Calculated properties

Within HSE06, In₄BiSb₃ (I4mm, No. 107) is found to have a mean density of states in a window of roughly ±0.4 eV centred on EF of 0.280 states/eV per atom, an ω_max(Γ) of the simulation cell of 154.9 cm^-1 and a mixing energy relative to InBi and InSb in the P4/nmm structure of 2.490 meV atom⁻¹.
Within RPA@r2SCAN, Hf₂RuPd (Fm3̄m, No. 225) is found to have a heat of formation of -0.65 eV atom⁻¹.
Within MACE-MPA-0 (machine-learned potential), Ti₂CoAl₃ (P4/mmm, No. 123) (remark: without LO-TO splitting) is found to have a top zone-centre optical mode of 341 cm^-1.
Within HSE06, YAgSeS (P3m1) is found to have a computed smallest direct gap of 2.678 eV.
TeAsI (P63mc) was studied in DD-r2SCANH, where its computed bandgap equals 1.50 eV.
Within r2SCAN+SOC, Cu2HgSnS4 (I-42m) (-0.75% biaxial strain in the (001) plane) is found to have a strain-induced change in total energy of 0.540 meV atom⁻¹ and a mean in-plane stress σ∥ (positive = tensile) of -0.545 GPa.
InBiO₄ (P2/c, No. 13) was studied in HSE06, where its min. optical phonon freq. at Γ (imag. as negative) equals 109.3 cm^-1.
Within LDA, GaAl₃N₃As (Pm, No. 6) is found to have a mean density of states in a window of roughly ±0.4 eV centred on EF of 0.073 states/eV per atom.
Within PBEsol+DMFT, NbPd₆Zn (P4/mmm, No. 123) is found to have a largest local d moment surviving at long times in the paramagnet of 0.066 Bohr magnetons, a largest unscreened (instantaneous) d-shell local moment of 1.733 Bohr magnetons and a quasiparticle mass enhancement 1/Z of 1.072.
Within r2SCAN+D4, CdSe (P4₂/mnm, No. 136) (remark: doubtful) is found to have a static dielectric constant of 9.2. In experiments on CdSe (P63mc), the static permittivity is 9.7.
ordered Ge₀.₂₅Sn₀.₁₂₅Si₀.₆₂₅ (Cm, No. 8) was studied in MACE-MPA-0 (machine-learned potential), where its heat of formation equals 0.16 eV atom⁻¹.
L12 NbRh₃ ((110) in-plane biaxial strain of +3%) was studied in HSE12 (remark: without LO-TO splitting), where its top zone-centre optical mode equals 251 cm^-1.
Within r²SCAN, ZrNiZnAl (P3̄m1, No. 164) is found to have a volume of 15.5 A^3/atom.
Within PET-OMat-S (machine-learned potential), Mg₂Zn₅Se₇ (R3m, No. 160) is found to have a volume of 24.6 A^3/atom.
rhombohedral BaTiO₃ (R3m, No. 160) was studied in GGA-PBEsol, where its computed smallest direct gap equals 2.518 eV. Experiment gives BaTiO3 (tetragonal, P4mm) a smallest direct gap of 3.13 eV (single crystal, 298 K, from k^2 extrapolation, optical absorption edge).
HfTe₄ (P4/mcc, No. 124) was studied in BEEF-vdW, where its heat of formation equals -0.47 eV atom⁻¹.
Within r2SCANh, ε-InSe (P-6m2) is found to have a computed smallest direct gap of 1.294 eV. When InSe (P-6m2) is measured, the band gap is 1.31 eV (4 K, near-band-edge photoluminescence peak).
Within r²SCAN, TiZrWN3 (P-6) is found to have a crystal density of 9.489 g/cm³, a nearest-neighbor distance averaged over all atoms of 2.186 Å, a cell parameter a of 5.107 Å, a c lattice constant of 2.828 Å and a ⟨dNN⟩ (Zr site, 6-fold coordination) of 2.281 Å.
Within TASK, Y₂ZnGeN₄ (I4̄, No. 82) (in the Sc₂ZnGeN₄ lattice) is found to have a computed bandgap of 3.62 eV.
Within BEEF-vdW, Cd₃Pt₄In (I4/mmm, No. 139) is found to have a computed bandgap of 0.00 eV.
Within GGA-PBEsol, NaClF₂ (P6₃/mmc, No. 194) is found to have a heat of formation of -1.66 eV atom⁻¹.
Within GGA-PBEsol, Ag2CdSiSe4 (I-42m) is found to have a bulk modulus B of 58 GPa.
SrAuPdSi₂ (I4̄m2, No. 119) was studied in PET-OMAD-S (machine-learned potential), where its min. optical phonon freq. at Γ (imag. as negative) equals 78.93 cm^-1.
Within HSE06, ordered Ba₀.₈Ca₀.₂Te (I4/mmm, No. 139) ((110) in-plane biaxial strain of +0.8%) is found to have a min. optical phonon freq. at Γ (imag. as negative) of 26.78 cm^-1.